We ran GLLB-SC on a freestanding sheet of 3R-MoTe$_2$ (2L) and found that its theoretical E$_g$^dir is 1.369 eV. Experiment gives bulk MoTe2 (P63/mmc) a smallest direct gap of 1.03 eV (room-temperature photoluminescence).

When Ca$_2$SnO$_4$ (Pbam) is calculated with HSE06@PBE, the theoretical E$_g$^dir is 4.543 eV. In experiments on it, the band gap is 5.05 eV.

We ran HSE06@PBE on the (010) surface of GeSiO4 (Cmmm) (12.3 Å film) and found that its theoretical E$_g$^dir is 4.101 eV.

When the (11$\bar{2}$0) face of SiC (P$\bar{6}$m2) (thickness t = 9.3 Å) is calculated with vdW-DF, the theoretical E$_g$^dir is 1.081 eV. In the lab, bulk SiC (3C, F-43m) shows a smallest direct gap of 6.0 eV (298 K).

We ran non-SCC DFTB+LJ (tight binding) on the (110) surface of BN (F-43m) (10.3 Å film) and found that its theoretical E$_g$^dir is 4.841 eV. In experiments on BN (hexagonal (h-BN), P63/mmc), the smallest direct gap is 6.4 eV (film, 300 K, photocurrent spectroscopy).

When a freestanding sheet of Sb$_2$Se$_3$ (Pnma) (2L) is calculated with HSE06@PBE, the theoretical E$_g$^dir is 1.328 eV. In experiments on bulk Sb2Se3 (orthorhombic, Pnma), the smallest direct gap is 1.17 eV (298 K).

When the (11-20) surface of HgZnTe2 (P3m1) (6.8 Å film) is calculated with HSEsol, the theoretical E$_g$^dir is 2.097 eV.

We ran HSE03 on a slab cut parallel to the (001) plane of SrO (film thickness ~13 Å) and found that its theoretical E$_g$^dir is 3.268 eV.

We ran AM05 on the (010) surface of ZrO2 (Pnma) (3.4 Å film) and found that its theoretical E$_g$^dir is 4.375 eV. In the lab, bulk ZrO2 (monoclinic, P21/c) shows a smallest direct gap of 5.3 eV (electron energy loss spectroscopy).

When a freestanding sheet of Sb$_2$SeTe$_2$ (R$\bar{3}$m) (2L) is calculated with HSEsol, the theoretical E$_g$^dir is 0.724 eV. When bulk Sb2SeTe2 (alloy, R-3m) is measured, the band gap is 0.24 eV (300 K, infrared transmission).

When the (100) face of Cs$_2$FI (P4/mbm) (thickness t = 17.4 Å) is calculated with HSE06, the theoretical E$_g$^dir is 3.162 eV.

We ran revTPSS on ZrSn$_3$S$_8$ (C2/m) and found that its theoretical E$_g$^dir is 1.081 eV.

We ran HSE06 on a nanosheet of rhombohedral S1 Sb2 Se1 Te1 (#160) (thickness 1 layer) and found that its theoretical E$_g$^dir is 1.346 eV.

We ran HSE06+D3(BJ)-ATM on the (11$\bar{2}$0) face of In$_4$GaP$_5$ (R3m) (thickness t = 8.2 Å) and found that its theoretical E$_g$^dir is 2.084 eV. As measured, bulk Ga0.2In0.8P (alloy, F-43m) has a band gap of 1.54 eV (single crystal, 300 K, direct, absorption).

When the (001) face of rock-salt AgCl (thickness t = 22.2 Å) is calculated with PBE0@PBE, the theoretical E$_g$^dir is 4.581 eV. In the lab, bulk AgCl (Fm-3m) shows a smallest direct gap of 5.15 eV.

When a freestanding sheet of BiNbS$_2$Se$_2$ (Pm) (2L) is calculated with HSE06, the theoretical E$_g$^dir is 0.667 eV.